Calculated properties

Within the study of a defect (r2SCAN+rVV10, against HSE06's band edges, with one trapped carrier's self-interaction removed), Ag replacing Cd in monoclinic Al1 Cd1 Li1 Mg2 S5 (C2, No. 5) is found to have a defect formation enthalpy at mid-gap EF under the growth conditions most favourable to the defect of 0.38 eV.
Within an estimate of Ce³⁺'s light (r2SCAN+U ΔSCF and a learned potential's force constants), Li8Ba3Sr3Si4N12 (P2) (site: Sr1) is found to have an estimated Ce³⁺ Stokes shift of 0.27 eV and an est. emission FWHM per band (Ce³⁺ doublet, 300 K) of 215 meV.
monoclinic As1 K3 S22 Sb1 Sm5 Sr16 (Cm, No. 8) was studied in r2SCAN+rVV10, where its density equals 4.03 g/cm^3 and its formation energy with respect to competing phases equals 29 meV per atom.
NaCuO2 (Pmmn) was studied in r2SCAN+U+rVV10, where its atomic volume equals 10.7 Å^3/atom. Experimentally, NaCuO2 (C2/m) has a volume of 11.45 Å³/atom (diffraction).
Within r2SCAN+rVV10, trigonal Ge2 Sc2 Te5 (P-3m1, No. 164) is found to have an atomic volume of 28.5 Å^3/atom.
trigonal Ir1 Te2 (P-3m1, No. 164) was studied in r2SCAN+rVV10, where its heat of formation equals -0.31 eV atom⁻¹.
monoclinic F2 O4 Sn1 Te1 (P2/c, No. 13) was studied in G₀W₀@r2SCAN, where its calculated QP gap at the G0W0 level equals 4.06 eV.
La15CuO24 (C2) was studied in HSEsol, where its calculated bandgap equals 2.74 eV.
The (100) surface of Ti8N5 (P-4m2) was studied in DFT (r2SCAN), where its surface energy σ equals 1.80 J m-2.
hexagonal As1 Mg3 N1 (P6₃/mmc, No. 194) was studied in hybrid DFT (HSE06), where its calculated bandgap equals 0.34 eV.
Within r2SCAN+rVV10, NaHf8BeTe4 (I-4) is found to have an atomic volume of 25.3 Å^3/atom.
cubic Mg1 Pt1 Ru1 Ti1 (F-43m, No. 216) was studied in DFT (r2SCAN), where its shear modulus equals 99 GPa and its Young's modulus (Y) equals 253 GPa.